Calculated properties

Within DFT (PBE), ZrSn2GeO8 in No. 82 is found to have an a of 5.037 angstrom, a unit-cell edge length c of 10.69 angstrom, a crystal density of 6.483 g/cm^3 and an average nearest-neighbor distance of 1.951 angstrom.

Within PET-MAD-S 1.6 (machine-learned potential), B4P2AsSb in Cm is found to have an average volume per atom of 14 Å³ per atom.

Within DFT (PBE), Sn2GeSi in No. 25 (biaxially strained by +1% in the (001) plane) (remark: doubtful) is found to have an electronic DOS in a window of about ±0.2 eV centered on the Fermi energy of 0.056 states/eV per atom.

Within rev-vdW-DF2, W2MoReS8 in Pm is found to have a calculated bandgap of 0.0 eV.

Measurements on GaAl3O6 (alloy, R-3c) find a band gap of 7.88 eV (film, XPS energy-loss onset). Within HSE06@PBE, GaAl3O6 in R3 (-0.75% biaxial strain in the (0001) plane) is found to have a calculated bandgap of 7.2 eV.

Within CHGNet 0.3.0 (machine-learned potential), MgCo2O3 in No. 36 is found to have a G_VRH of 23.03 GPa, a Hill Young's modulus E_H of 63.88 GPa, a ν_VRH of 0.387, a longitudinal sound velocity v_l (polycrystalline) of 5.397 km s⁻¹, a transverse elastic wave velocity in the polycrystal of 2.318 km s⁻¹ and a Debye temperature from elastic constants of 338.0 K.

Within AM05, Mo2Co in No. 225 (pressure: 6 GPa) is found to have an electronic DOS in a window of about ±0.2 eV centered on the Fermi energy of 1.227 states/eV per atom.

Ca2NbSnO6 in No. 87 was studied in DFT (PBEsol), where its average volume per atom equals 13 Å³ per atom.

ZrHfSiO6 in No. 17 (P2221 site ordering, fraction of unlike pairs = 100%) was studied in MACE-MPA-0 (machine-learned potential), where its ΔE_f equals -3.2 eV per atom.

In the lab, unstrained NaPb3 (Pm-3m) shows a volume of 29.13 Å³/atom (diffraction). NaPb3 in No. 123 (biaxially strained by -1.5% in the (110) plane) was studied in DFT (r2SCAN), where its average volume per atom equals 29 Å³ per atom.

full-Heusler NbFe2Al was studied in DFT (PBE), where its ΔE_f equals -0.4 eV per atom.

niobium ditelluride in No. 160 was studied in r²SCAN+rVV10, where its electronic DOS in a window of about ±0.2 eV centered on the Fermi energy equals 0.913 states/eV per atom and its average v_F equals 2.615 10⁵ m/s.

Within PBE+U, LiFe2BiO4 in No. 129 is found to have a net magnetization of 0.0 μB per atom.

W3Ge2Si4 in No. 12 was studied in DFT (r2SCAN), where its calculated bandgap equals 0.0 eV.

Al2Si2O7 in No. 15 was studied in DFT (PBEsol), where its average volume per atom equals 11 Å³ per atom.

Experiment gives GeS (orthorhombic layered, Pnma) a = 10.494, b = 3.642, c = 4.305 Å (single crystal, 300 K, single-crystal XRD, on the paper's own axes). Experiment gives unstrained GeS (orthorhombic, Pnma) a density of 4.24 g/cm³ (single crystal, calculated from X-ray cell). Within rev-vdW-DF2, orthorhombic germanium monosulfide (+1% [010] uniaxial strain) is found to have an a of 10.56 angstrom, a unit-cell parameter b of 3.724 angstrom, a unit-cell edge length c of 4.226 angstrom, a crystal density of 4.184 g/cm^3, an average nearest-neighbor distance of 2.455 angstrom and a min. Ge–1NN distance of 2.455 angstrom.

Within GW (G0W0@PBE), HfPtSi in No. 216 (biaxially strained by +1% in the (110) plane) is found to have a calculated minimum vertical band gap of 2.257 eV.

Within optB88-vdW, Mn2ZnS3 in No. 12 (chemically ordered, Immm) (remark: not the ground state) is found to have a net magnetization of 1.4 μB per atom.

Within PBE+U, V2Fe7Pb4O17 in No. 1 is found to have a net magnetization of 0.2 μB per atom.

In experiments on unstrained Se (trigonal, P3121), the hole mass is 1.4 m_e (density-of-states). Within PBE+D3+SOC, trigonal selenium in No. 152 (+2% axial strain along [11-20] at fixed cross-section) (remark: doubtful: it relaxed to a cell whose proportions differ from the given one's by over 8%) is found to have a direction-averaged hole mass m_h (harmonic mean) of 0.185 mₑ, an energy relative to the unstrained structure of 1.309 meV per atom and a uniaxial tensile stress (negative in compression) of 0.772 GPa.

Ga3Al3As2Sb4 in No. 8 was studied in PET-OMat-S (machine-learned potential), where its bulk elastic modulus equals 50 GPa.

When NiSe (P63/mmc) is measured, the volume is 15.51 Å³/atom (diffraction). Within DFT (PBE), NiSe in R-3m is found to have an average volume per atom of 16 Å³ per atom.

W3MoO12 in No. 75 (under biaxial strain of -3% in the (100) plane, other dimensions fixed) was studied in PBE0@PBE, where its calculated minimum vertical band gap equals 3.082 eV.

Within DFT (PBEsol), HfTa2TiSi4 in Pmmm (at 15 GPa) is found to have an electronic DOS in a window of about ±0.2 eV centered on the Fermi energy of 0.458 states/eV per atom.

In4PAs2Sb in No. 8 (biaxially strained by -1.5% in the (001) plane) was studied in DFT (PBEsol), where its energy relative to the unstrained structure equals 4.109 meV per atom and its mean in-plane normal stress in the tension-positive convention equals -1.374 GPa.

Fe2PtNi9 in P4/mmm was studied in DFT (PBEsol), where its a equals 3.532 angstrom, its unit-cell edge length c equals 10.54 angstrom, its crystal density equals 10.55 g/cm^3, its average nearest-neighbor distance equals 2.455 angstrom, its min. Ni–1NN distance equals 2.441 angstrom and its maximum distance from Ni to its first-shell neighbors equals 2.562 angstrom.

Within MACE-MPA-0 (machine-learned potential), cubic CsHgCl3 (+1.5% axial strain along [110] at fixed cross-section) (remark: without LO-TO splitting) is found to have a highest-frequency Γ mode without LO–TO splitting of 184 cm^-1.

When Co2SnO4 (alloy, Fd-3m) is measured, the ordered moment is 2.57 μB (for Co, 1.6 K, neutron powder diffraction). Within DFT (PBE), inverse spinel Co2SnO4 in No. 74 (remark: not the ground state) is found to have a largest single-site spin moment (m_max) of 2.506 Bohr magnetons.

Within rev-vdW-DF2, Pd2TeSe3 in Pc (-4.5% biaxial strain in the (001) plane) (remark: doubtful) is found to have a unit-cell edge length c of 7.113 angstrom and a maximum distance from Te to its first-shell neighbors of 2.878 angstrom.

La2Pd3IrGe4 in No. 99 was studied in DFT (PBE), where its a equals 4.419 angstrom, its unit-cell edge length c equals 10.07 angstrom, its crystal density equals 9.117 g/cm^3 and its average nearest-neighbor distance equals 2.666 angstrom.

In experiments on Na6Sn2S7 (C2/c), a = 9.395, b = 10.719, c = 15.671 Å (structure determination, on the paper's own axes). Within DFT (PBE), Na6Sn2S7 in No. 15 (biaxially strained by -2.25% in the (100) plane) is found to have an a of 9.914 angstrom, a unit-cell parameter b of 10.60 angstrom, a unit-cell edge length c of 15.04 angstrom, a crystal density of 2.609 g/cm^3, an average nearest-neighbor distance of 2.579 angstrom and a min. Sn–1NN distance of 2.384 angstrom.

Experimentally, GeO2 (phase not stated) has a formation enthalpy of -580 kJ/mol (298 K). germanium dioxide in No. 20 was studied in DFT (PBEsol), where its ΔE_f equals -1.7 eV per atom.